Calculated properties

- DyCo2BC (space group No. 107): r2SCAN meta-GGA net magnetic moment 1.0 μB/atom
- CoNi3Se2S2 (space group Cmm2), 1 + 1 superlattice: MGGAC net magnetic moment 0.2 μB/atom
- Tm2PdPtSb2 (space group No. 115), (1,1) superlattice: DFT-LDA net magnetic moment 0.5 μB/atom
- Ti3Mn3O (space group No. 162), (2,2) superlattice: HSE06 hybrid DFT net magnetic moment 1.4 μB/atom
- full-Heusler FeCo2Al: SCAN net magnetic moment 1.2 μB/atom; vs experimental value: saturation moment per atom = 1.38 μB
- Sc4Os3Ru3Co2 (space group No. 166), (2,2) superlattice: BEEF-vdW net magnetic moment 0.1 μB/atom
- Pt2Ni (space group No. 139): TASK net magnetic moment 0.6 μB/atom
- Fe3Ge (space group No. 223): DFT (PBEsol) net magnetic moment 1.7 μB/atom; vs experimental value: Fe3Ge (P63/mmc): net moment = 1.64 μB/atom (give or take 0.09, at 5 K, by vibrating-sample magnetometry, on a polycrystal)
- UAuSn (space group No. 194): DFT (PBEsol) net magnetic moment 0.9 μB/atom
- Co4Mn2GaSi (space group P4/mmm), 1 + 1 superlattice: r2SCAN meta-GGA net magnetic moment 1.1 μB/atom
- TaNbCr3Co (space group No. 10), (1,1) superlattice: r2SCAN meta-GGA net magnetic moment 0.5 μB/atom
- WFePt2 (space group No. 123): LDA+SOC net magnetic moment 0.8 μB/atom